compound, symmetry, case, measured, method, remark, result
titanium tetrachloride (TiCl4), P2_1/c, -, "volume 29.62 Å³/atom (150 K, diffraction)", revTPSS, it relaxed far from the starting structure, mean atomic volume 52.3 A^3/atom
Na3MoO4Cl, P4/nmm, -, "volume 16.66 Å³/atom (296 K, diffraction)", revPBE, -, mean atomic volume 18.3 A^3/atom
K2AgIn3Se6, C2/c, -, -, revTPSS, -, formation energy per atom -0.75 eV per atom
bixbyite-type thulium(III) sulfide, -, -, Tm2S3 (cubic): band gap 2.43 eV, r2SCAN0, 4f levels left out, calculated electronic band gap 4.12 eV
K3Cr2P3S12, P2_1/c, -, -, optB88-vdW, it relaxed far from the starting structure, formation energy per atom -0.77 eV per atom
tetragonal ADA (ammonium dihydrogen arsenate), -, -, "refractive index 1.5766 (tetragonal, at 589 nm, in the basal plane)", r2SCANh, "of the electrons alone, at long wavelengths", real part of the refractive index 1.55; birefringence magnitude 0.0823
Gd(NO3)(OH)2, P2_1, -, -, r2SCAN meta-GGA, -, spin magnetic moment μS on the gadolinium atom 6.89 Bohr magnetons
delafossite cuprous ferrite, -, -, volume 11.41 Å³/atom (diffraction), r2SCAN+D3, -, mean atomic volume 11.2 A^3/atom
RbBa2P5O15, Pc, on the r2SCAN structure, -, G0W0@HSE06, -, calculated direct band gap 9.24 eV
spinel CdCr2Se4, Fd-3m, -, band gap 1.32 eV (spinel), AM05, -, calculated direct band gap 0.24 eV
1T-TiSe2, P-3m1, -, -, B3LYP, it relaxed far from the starting structure; without LO-TO splitting, highest-frequency Γ mode without LO–TO splitting 303 cm-1
griceite (lithium fluoride), -, -, "zone-centre LO phonon 660 cm⁻¹ (NaCl structure, 298 K, IR reflectivity analysis)", RPBE, -, NAC-corrected ω_max at Γ 596 cm-1; ωLO(q → 0) 596 cm-1
forsterite (magnesium orthosilicate), -, on the r2SCAN structure, "band gap 8.4 eV (forsterite, single crystal)", QSGW, -, calculated electronic band gap 9.97 eV
rock-salt BaO, Fm-3m, -, "shear modulus 36.7 GPa (rock salt, 280 K, adiabatic, Hill average of single-crystal constants, ultrasonic pulse), Poisson's ratio 0.297 (isotropic average of measured elastic constants), C11 125.7 GPa (single crystal, 293 K, ultrasonic), C12 50 GPa (experimental value quoted from Madelung's handbook)", GGA-PBEsol, -, shear modulus (isotropic average) 37.6 GPa; isotropic Young's modulus 97.2 GPa; isotropic Poisson's ratio 0.292; stiffness matrix element C11 136 GPa; stiffness matrix element C12 49.2 GPa; stiffness matrix element C13 49.2 GPa
LiCuVO4, Imma, -, -, BLYP, it relaxed far from the starting structure, optical dielectric constant 5.52
potassium tungstate (K2WO4), C2/m, -, "formation enthalpy -1581.6 kJ/mol, or -2.3417 eV/atom (monoclinic, 298 K)", PBE+D3, -, formation energy per atom -2.25 eV per atom
Bi2CdS4, C2/m, -, -, optB86b-vdW, -, formation energy per atom -0.49 eV per atom
thallium(I) oxide (Tl2O), R-3m, -, "a = 3.516, c = 37.84 Å (diffraction)", vdW-DF3-opt2, -, cell length a 3.554 Å; c 38.276 Å
rock salt cobalt(II) oxide, -, -, "a = 4.258 Å (NaCl type, 295 K)", HSEsol, -, cell length a 4.202 Å
MnGeP2, I-42d, -, -, PBE0, -, mean atomic volume 21.1 A^3/atom
copper(I) fluoride (CuF), F-43m, -, -, r2SCAN meta-GGA, -, formation energy per atom -0.94 eV per atom
KV2O4(IO3)3, Ima2, -, -, BLYP, -, formation energy per atom -1.17 eV per atom
tetragonal scheelite bismuth vanadate, -, -, "BiVO4 (monoclinic scheelite): static permittivity 68 (ceramic, at microwave frequency)", r2SCAN meta-GGA, -, low-frequency dielectric constant 74.9
orthorhombic samarium chromite, -, -, -, SCAN, in its own antiferromagnetic order; 4f moments left out, magnetic moment 0.00 μB per atom
LiBH4, Pnma, -, -, r2SCANh, -, calculated electronic band gap 8.34 eV
α-zirconium monosilicide, -, -, "a = 6.968, b = 3.778, c = 5.291 Å (diffraction, on the paper's own axes)", vdW-DF2, -, cell length a 7.164 Å; unit cell dimension b 3.859 Å; c 5.404 Å
BaHgS2, Pmc21, on the r2SCAN+rVV10 structure, -, DD-r2SCANH with spin-orbit coupling, -, calculated direct band gap 2.35 eV
half-Heusler ErPdBi, -, -, -, B3LYP, -, mean atomic volume 25.5 A^3/atom
tetragonal TlInTe2, I4/mcm, on the r2SCAN+rVV10 structure, band gap 0.86 eV (indirect), "r2SCAN+rVV10 with independent particles and HSE06's gap, where absorption reaches 1 per μm", "by direct transitions alone, 0.62 eV above the indirect gap", calculated Eg (optical) 1.55 eV
B1 rubidium chloride, -, on the r2SCAN+rVV10 structure, volume 35.63 Å³/atom (diffraction), AFQMC, "in a supercell of 8 atoms, carried to the infinite crystal by the RPA", mean atomic volume 34.8 A^3/atom
tungsten tetrachloride (WCl4), C2/m, -, -, r2SCAN-L, -, mean atomic volume 24.5 A^3/atom
stibnite Sb2S3, Pnma, -, volume 24.37 Å³/atom (diffraction), vdW-DF2, -, mean atomic volume 28.7 A^3/atom